Calculated properties

Crystal, Symmetry, Case, Theory, Remark, Result, experiment
GaAlPSb, P3m1, "(11-20) surface, 6.2 Å film", DFT (PBE), -, electron affinity χ 4.55 eV, -
WNb₂, P3̄m1, "vanadium on the W site, biaxial ε∥ = +1% in (0001) ({111} in cubic indices), 1/9 substitution", DFT (PBE), -, substitution energy E_sub 0.36 eV, -
Sn3PbSe4, Pm-3m, -, vdW-DF2, -, longitudinal wave velocity of the polycrystalline aggregate 3.571 km s⁻¹; shear sound speed (polycrystalline) 2.063 km s⁻¹; θD from elastic constants 213.6 K, -
Cu₂InGaO₄, P3̄m1, "Mg on the Ga site, 1-in-4 replacement", SevenNet-0 (machine-learned potential), -, substitution energy E_sub -1.60 eV, -
TiRh(112̄0) slab, P6̄m2, 5.7-Å-thick slab, DFT (PBEsol), -, γ_surf 1.92 J/m^2, -
BaSe₃ (barium triselenide), P4̄2₁m, "neutral vacancy on the Se sublattice (6-fold site), 32-atom supercell", HSE06@PBE, -, theoretical width of the largest electronic gap close to EF 1.583 eV; theoretical energy gap between occupied and unoccupied states 1.583 eV, "undoped BaSe3 (P-421m): band gap 1.6 eV (powder, optical absorption edge)"
In₂Ga₃As₃N₂, C2, -, DFT (PBE), doubtful: it includes the strain energy of another functional's geometry, In₂Ga₃As₅–In₂Ga₃N₅ mixing energy (C2 endmembers as reference) 116.0 meV per atom, -
CrMoCN, P-6m2, -, DFT (PBEsol), -, E_f -0.36 eV per atom, -
ScGaAlN₃, P3m1, -, DFT (PBE), -, E_f -0.97 eV per atom, -
WC-type niobium mononitride(112̄0) slab, -, 5.9-Å-thick slab, DFT (r2SCAN), doubtful: it includes the strain energy of another functional's geometry, γ_surf 3.13 J/m^2, -
TiMoS₂Se₂, P6̄m2, "neutral S-on-Se antisite defect, 24-site supercell, all Δμ = 0 relative to the elemental phases", MACE-MPA-0 (machine-learned potential), doubtful: it includes the strain energy of another functional's geometry, E_form -0.25 eV, -
Ge₅Si(010) slab, Imm2, "film thickness: 18.1 Å, termination: H", HSE06@PBE, -, theoretical smallest direct gap 1.420 eV, -